First-principles data

Experimentally, undoped Sr2SnO4 (Cmce) has an optical gap of 4.6 eV (roughly, at an unstated temperature, by optical absorption).
Task: estimate the AM05 result for the W(Sn) defect in Sr2SnO4 (space group #64) (site fraction 1/4).
Answer: calculated widest gap near the Fermi level 3.061 eV and calculated gap between filled and empty levels 0.000 eV

Task: estimate the PBEsol+DMFT result for B2 NiMn (space group Pm-3m).
Answer: largest lasting moment of a d shell in the paramagnet 3.538 μB and largest instantaneous moment of a d shell 3.688 μB

Task: estimate the HLE17 result for the Zr(Sc) defect in RbScO2 (space group #122) (site fraction 1/8).
Answer: calculated widest gap near the Fermi level 4.883 eV and calculated gap between filled and empty levels 0.000 eV

Q: What does LDA give for the Mn(Ag) defect (5-fold site) in triclinic Ag2Mo2O7 (site fraction 1/8) (remark: doubtful: the moment doesn't fit the electron count, so bands are partly filled on this k-mesh)?
A: The net spin moment of the cell is 4.728 μB and the largest spin moment on one atom is 4.575 μB.

Task: estimate the HSEsol result for a (100)-oriented surface of SrPdAl3 (space group #107) (10.8 Å thick film) (remark: doubtful).
Answer: density of states within about 0.2 eV of the Fermi level 0.459 states/eV per atom

Q: What does LDA give for Mg3Ge2 (space group #96) (remark: doubtful: it includes the strain energy of another functional's geometry)?
A: The formation energy is -0.10 eV per atom.

Q: What does PBEsol give for the Mg(Sb) defect in Rb2SbF5 (space group #63) (site fraction 1/4)?
A: The net spin moment of the cell is 1 μB and the largest spin moment on one atom is 0.192 μB.

Q: What does HSEsol give for a (110)-oriented surface of Tl2GeF6 (space group #225) (6.0 Å thick film)?
A: The electron affinity is 2.55 eV.

Task: estimate the HSE06 result for the Se(Sb) defect (site 1 of 4) in In4Ga4As3Sb5 (space group #8) (10% Se doping).
Answer: calculated gap between filled and empty levels 0.000 eV

Q: What does PBEsol give for InAlAsSb (space group #31)?
A: The calculated band gap is 0.34 eV.

Q: What does HSE06 give for a (010)-oriented surface of Hf2ZrCoCu2Al3 (space group #38) (5.6 Å thick film)?
A: The work function is 3.36 eV.

Task: estimate the LDA (VWN) result for HoNi4Au (space group #216).
Answer: density of states within about 0.4 eV of the Fermi level 2.383 states/eV per atom, spin polarisation near the Fermi level -71.50 % and largest spin moment on one atom 3.741 μB

Task: estimate the rSCAN result for LaTl2BiSe4 (space group #10) (remark: doubtful: it includes the strain energy of another functional's geometry).
Answer: formation energy -1.08 eV per atom

Q: What does r2SCAN give for Ir3Rh3Pt2Al8 (space group Fmm2)?
A: The calculated band gap is 0.00 eV.

Q: What does LDA give for MgZn4CdHg4Se4Te6 (space group P1)?
A: The electron effective mass is 0.04 electron masses.

Q: What does HSE12s give for La3Cu2Zn7 (space group C2/m)?
A: The calculated band gap is 0.00 eV.

Task: estimate the HSE06 result for the Cr(Mn) defect (site 2 of 2) in MnSb2Te4 (space group #2) (site fraction 1/4) (remark: not the ground state).
Answer: calculated widest gap near the Fermi level 0.217 eV, calculated gap between filled and empty levels 0.217 eV, net spin moment of the cell 19 μB and largest spin moment on one atom 4.398 μB

Task: estimate the r2SCAN result for the As(S) defect (site 2 of 2) in Cd3Zn3S2Se4 (space group #8) (site fraction 1/6).
Answer: lattice constant a 15.29 Å, lattice constant b 4.104 Å, lattice constant c 9.835 Å, mean distance from the doped site to its 4 nearest neighbours 2.531 Å and change in volume per atom 0.617 %

Q: What does r2SCAN+D3(BJ) give for HfSn2S2Se4 (space group C2/m)?
A: The calculated smallest direct gap is 1.013 eV.

Task: estimate the LDA result for a (10-10)-oriented surface of CaAuAl (space group #189) (18.5 Å thick film).
Answer: work function 2.96 eV

Q: What does LDA give for a (100)-oriented surface of MgLaRhSi2 (space group #119) (10.3 Å thick film)?
A: The work function is 3.84 eV.

Task: estimate the vdW-DF-C09 result for Ag5Cu4 (space group #146).
Answer: density of states within about 0.4 eV of the Fermi level 0.279 states/eV per atom

Q: What does r2SCAN give for Mn3Ga2Al (space group Cmmm)?
A: The formation energy is -0.26 eV per atom.

Task: estimate the r2SCAN+SOC result for MgScPd5Pt (space group I212121).
Answer: density of states within about 0.4 eV of the Fermi level 0.791 states/eV per atom

Task: estimate the PBEsol+DMFT result for Ag4CoIr3Te8 (space group #166).
Answer: largest lasting moment of a d shell in the paramagnet 0.131 μB and largest instantaneous moment of a d shell 1.313 μB

Task: estimate the OFR2 result for LaYLu2O6 (space group #31).
Answer: onset of strong absorption (10 per μm) 4.710 eV, reflectance at 589 nm 14.44 %, refractive index at 589 nm 2.225, extinction coefficient at 589 nm 0.000, refractive index at 193 nm 2.776 and extinction coefficient at 193 nm 1.001

In the lab, CuCNS (β, R3m) shows an optical gap of 3.6 eV (p-type, absorption edge at 345 nm, diffuse reflectance).
Q: What does PBEsol give for the Ga(C) defect in 3R β-CuCNS (space group #160) (site fraction 1/8) (remark: doubtful: the moment doesn't fit the electron count, so bands are partly filled on this k-mesh)?
A: The calculated widest gap near the Fermi level is 1.077 eV and the calculated gap between filled and empty levels is 0.000 eV.

Task: estimate the r2SCAN result for a neutral B interstitial in VRuMo2O10 (space group P4) (28-atom cell) (remark: doubtful).
Answer: density of states within about 0.4 eV of the Fermi level 0.159 states/eV per atom, spin polarisation near the Fermi level 54.96 %, net spin moment of the cell 3 μB and largest spin moment on one atom 1.243 μB

Q: What does HSE06 give for Li2CdSiTe3Se (space group Cm)?
A: The shear modulus (Hill average) is 13.88 GPa, the Young's modulus (Hill average) is 36.22 GPa, the energy of mixing from Li2CdSiSe4 and Li2CdSiTe4 in the I-42m structure is 5.699 meV/atom, the Poisson's ratio (Hill average) is 0.305, the longitudinal speed of sound in a polycrystal is 3.330 km/s and the transverse speed of sound in a polycrystal is 1.764 km/s.

Task: estimate the PBEsol result for TiTaIr2 (space group #123).
Answer: density of states within about 0.2 eV of the Fermi level 0.625 states/eV per atom, mean Fermi velocity 4.104 10⁵ m/s, shear modulus (Hill average) 108.3 GPa, Young's modulus (Hill average) 287.5 GPa, elastic constant C11 463.1 GPa and elastic constant C12 139.9 GPa

Task: estimate the r2SCAN result for the neutral V(Si) defect (site 4 of 4) in Co5Ni3Si4 (space group #6) (24-atom supercell, referenced to the pure elements).
Answer: formation energy 2.00 eV

Q: What does LDA give for a (10-10)-oriented surface of Hf6PdGa2 (space group #189) (20.2 Å thick film)?
A: The work function is 3.83 eV.